Simulation summary

Formula & Space group & System & Theory & Remark & Highest-frequency Γ mode without LO–TO splitting [cm^-1] & experiment \\
\hline
In4GaAs5 & I-4 & - & rev-vdW-DF2 & without LO-TO splitting & 230 & In0.8Ga0.2As (alloy, F-43m): highest zone-centre phonon 250 cm⁻¹ (far-infrared reflectivity) \\
MgZnSe2 & R3m & - & PET-OMat-S (machine-learned potential) & without LO-TO splitting & 282 & - \\
AlGa2AsSb2 & Imm2 & - & HSE & without LO-TO splitting & 333 & - \\
VC2 & P6/mmm & keeping the VB2 lattice & AM05 & without LO-TO splitting & 400 & - \\
ThCu2Br6 & P-31m & - & BEEF-vdW & without LO-TO splitting & 178 & - \\
Rb4TeSe & P4/mmm & - & LDA & without LO-TO splitting & 104 & - \\
ZnIrBa2N & P4/mmm & uniaxial strain ∥ [110]: +2%, transverse dimensions constant & r²SCAN & without LO-TO splitting & 786 & - \\
SnAuBa & P6_3/mmc & - & HSEsol & without LO-TO splitting & 156 & - \\
fluorite-type Al2Pt & Fm-3m & uniaxial strain ∥ [111]: +2.4%, transverse dimensions constant & MEAM (force field) & without LO-TO splitting & 383 & - \\
LiNbO3-type ZnSnO3 & R3c & +3% uniaxial strain along [1-100] & r²SCAN & without LO-TO splitting & 690 & - \\
Hg4MgS5 & I-4m2 & - & r²SCAN & without LO-TO splitting & 344 & - \\
K2BaSnI6 & R3 & -1.6% uniaxial strain along [11-20] & HSE & without LO-TO splitting & 106 & - \\